Computed values

* trigonal NaLi2AcP2 [No. 164]: DFT-HSE06 theoretical band gap 1.5 eV
* tetragonal lead titanate: DFT-PBEsol (remark: doubtful: it relaxed to a cell whose proportions differ from the given one's by over 8%) hole mass (harmonic mean over directions) 0.477 m_e
* tetragonal TaPt2Al2Ge [No. 139]: DFT-PBEsol (remark: without LO-TO splitting) highest zone-center phonon 335 cm⁻¹
* orthorhombic Co6Ni2AgAl6 [No. 69]: DFT-r2SCAN density of states within about 0.4 eV of the Fermi level 0.630 states/eV per atom, spin polarisation near the Fermi level -46.99 %, largest spin moment on one atom 1.587 μB
* Ti3C2Si MAX phase, biaxially strained by +2% in the (10-10) plane: DFT-PBEsol density of states within about 0.4 eV of the Fermi level 0.317 states/eV per atom, energy relative to the unstrained cell 12.23 meV/atom, mean in-plane stress, positive in tension 8.034 GPa
* Sr2Ni3ZnGe4 [P-4m2], on the lattice of Sr2Pt3ZnGe4: HSE12 theoretical band gap 0.0 eV
* Mo3InC2 [P63/mmc]: DFT-r2SCAN density 8.925 g/cm³, mean distance to the nearest neighbour 2.258 Å, lattice constant a 3.103 Å, lattice constant c 19.04 Å, mean distance from the In site to its 12 nearest neighbours 3.047 Å
* trigonal Sc3As2Te [No. 164]: DFT-r2SCAN volume 22 Å³ per atom
* monoclinic iron(III) sulfide [No. 11]: PET-OMat-S (machine-learned potential) elastic Debye temperature 423.5 K
* monoclinic Pb2HgO2Cl2 [No. 12], biaxially strained by -1.2% in the (010) plane: DSH theoretical smallest direct gap 3.748 eV, median energy of the optical transitions 8.049 eV
* orthorhombic La4CoBiSb [No. 38], +1.5% [100] uniaxial strain: MACE-MPA-0 (machine-learned potential) energy relative to the unstrained cell 1.234 meV/atom, uniaxial stress, positive in tension 0.859 GPa
* Mo4Cr3WMn4Ga4 [P-43m]: AM05 (remark: doubtful: it includes the strain energy of another functional's geometry) formation energy 0.0 eV per atom
* orthorhombic Ta3CoAu2Zn6 [No. 65]: optB86b-vdW (remark: not the ground state) magnetic moment 0.1 μB per atom
* trigonal CuGeF6 [No. 163]: DFT-PBEsol magnetic moment 0.1 μB per atom
* magnesium chloride, ultrathin sheet, +1% equibiaxial in-plane strain: WC theoretical smallest direct gap 6.253 eV
* body-centered cubic tantalum, biaxially strained by -0.5% in the (111) plane: LAK volume 19 Å³ per atom; vs measured: unstrained Ta (Im-3m): volume = 18.01 Å³/atom (diffraction)